We ran PBE on the (11-20) surface of InAlN2 in P3m1 (8.3 Å film) and found that its ionisation energy is 5.16 eV.
We ran PBEsol on KNaI2 in R-3m and found that its lowest zone-center optical phonon frequency (negative if imaginary) is 51.84 cm⁻¹.
When ScTaGe₄ in F222 is calculated with PBE, the cell volume per atom is 17.2 Å³ per atom.
When the (112̄0) surface of gallium monophosphide (GaP) in R3̄m (slab thickness = 7.8 Å) is calculated with PBE+D3(BJ), the electron affinity is 4.16 eV. Experiment gives GaP (cubic, F-43m) an electron affinity of 4 eV.
When the (0001) surface of Ni3S2 in R32 (4.7 Å film) is calculated with PBE, the electronic density of states near the Fermi level (within about 0.2 eV) is 1.378 states/eV per atom.
When a neutral N vacancy in Ge2SiN4 in I-42d (28-atom cell, from the pure elements) is calculated with SevenNet-l3i5 (machine-learned potential), the formation energy is 2.52 eV.
When CoNi₃ in I4/mmm is calculated with PET-OMat-S (machine-learned potential), the cell volume per atom is 10.8 Å³ per atom.
We ran PBE on RuPdSi₄ in R3̄m and found that its ΔHf is -0.27 eV/atom.
When the (001) surface of SnGeSi in C2/m (10.6 Å film, hydrogen-capped) is calculated with PBE, the ionisation energy is 4.70 eV.
We ran LDA on the (112̄0) surface of SnGe in P3m1 (8.6-Å-thick slab passivated with hydrogen) and found that its calculated Eg is 0.47 eV.
We ran PBE+D3(BJ) on a two-dimensional crystal of Ga₂TeSe in P3̄m1 (1 monolayer) and found that its ΔHf is -0.34 eV/atom.
When the (112̄0) surface of AlIr in R3̄m (slab thickness = 5.6 Å) is calculated with PBE+SOC, the calculated Eg is 0.00 eV.
We ran PBEsol on Ga₃AlSb₂As₂ in Pm (remark: doubtful: the gap is so narrow that the bands may be inverted) and found that its hole eff. mass (directional harmonic avg.) is 0.266 mₑ.
We ran PBE on Ni substituting for Co (site 5 of 6) in MnFeCo6 in Pmm2 (1 in 24) (remark: doubtful) and found that its electronic density of states near the Fermi level (within about 0.4 eV) is 1.278 states/eV per atom, its degree of spin polarisation around EF is -25.61 %, its total magnetization of the cell is 33.01 μ_B and its largest local magnetic moment (spin contribution) is 2.447 μ_B.
We ran PBE on a neutral O interstitial (Oᵢ) in InGaAl₂N₄ in Pm (32-atom simulation cell, with respect to the elemental phases) and found that its formation energy is 0.36 eV.
When Pb2SSe in P2/m is calculated with r2SCAN, the cell volume per atom is 28.0 Å³ per atom.
We ran PBE on S substituting for As in Al2PAs in R3m (1 in 7) and found that its unit-cell edge length a is 3.949 angstrom, its c is 19.44 angstrom, its mean distance between the dopant and its 4 nearest neighbours is 2.448 angstrom and its volumetric strain based on volume per atom is -1.523 %.
When a neutral Zn antisite on the Te site (Zn_{Te}) in Zn₂TeSe in P4̄m2 (32-atom simulation cell) is calculated with PBEsol, the average outward displacement of the defect's nearest neighbors is -0.211 angstrom and the largest atomic shift in the host crystal is 0.656 angstrom.
When the (11-20) surface of InGaN2 in R-3m (6.3 Å film) is calculated with optB88-vdW, the calculated Eg is 0.00 eV. As measured, In0.5Ga0.5N (alloy, wurtzite, P63mc) has a band gap of 1.75 eV (film, 295 K, optical absorption).
We ran PET-OMAD-S (machine-learned potential) on a two-dimensional crystal of Sn₂ZrPtS₄Se₄ (remark: doubtful: the cell and its end members may not have kept one structure) and found that its mixing enthalpy ΔH_mix with respect to SnPtS₂Se₂ and SnZrS₂Se₂ in the same 2D structure is 34.35 meV atom⁻¹.
We ran LDA on a thin film exposing the (101̄0) face of zirconium(III) nitride (ZrN) (roughly 8 angstroms thick) and found that its calculated Eg is 0.00 eV.
We ran r2SCAN on Hf2NbC3 in Immm and found that its electronic density of states near the Fermi level (within about 0.4 eV) is 0.225 states/eV per atom.
When the (010) surface of triclinic ruthenium tetraphosphide (slab thickness = 13.2 Å) is calculated with r2SCAN, the electron affinity is 5.05 eV.
We ran PBE on BaSrHf₂O₆ in Cmmm and found that its cell volume per atom is 14.4 Å³ per atom.
When Ba₂Bi₂O₂Se₃ in C2/m is calculated with PBEsol, the cell volume per atom is 26.1 Å³ per atom. Measurements on Ba2Bi2O2Se3 (P21/c) find a volume of 26.45 Å³/atom (295 K, diffraction).
When L12 La3In in Pm-3m is calculated with PET-OMat-S (machine-learned potential), the cell volume per atom is 32.6 Å³ per atom. Experimentally, it has a volume of 32.88 Å³/atom (diffraction).
We ran LDA on MgZnCl4 in C2/m (remark: doubtful) and found that its hole eff. mass (directional harmonic avg.) is 1.284 mₑ.
When the (110) surface of half-Heusler NiMnSb (slab thickness = 10.4 Å) is calculated with MACE-MPA-0 (machine-learned potential), the γ_surf is 1.09 J/m².
When the (11-20) surface of TlBiSe2 in R-3m (4.3 Å film) is calculated with HSE03, the electron affinity is 3.16 eV.
We ran PBE on the (11-20) surface of PbCdSSe in R3m (10.6 Å film) and found that its ionisation energy is 5.21 eV.
We ran LDA on a neutral O vacancy defect (Vac_{O}) (next to 4 Y) in pyrochlore yttrium ruthenate (44-atom simulation cell, with respect to the elemental phases) and found that its formation energy is 6.49 eV.
When Hf₂SnS₆ in C2/m is calculated with LDA, the calculated minimum vertical band gap is 1.188 eV.